Computed values

[SevenNet-0+D3(BJ) (machine-learned potential)] rock-salt NaCl, -1.5% isotropic strain within the (001) plane: volume = 21.2 Å3/atom [observed: unstrained NaCl (Fm-3m): volume 21.99 Å³/atom (293 K, diffraction)]
[DFT-PBEsol] W2RhAl5 in P4/mmm, no. 123: volume = 14.7 Å3/atom
[rev-vdW-DF2] NbSiC2 in P3m1, no. 156: volume = 12.4 Å3/atom
[DFT-PBE] B2 WMo in Pm-3m: volume = 15.9 Å3/atom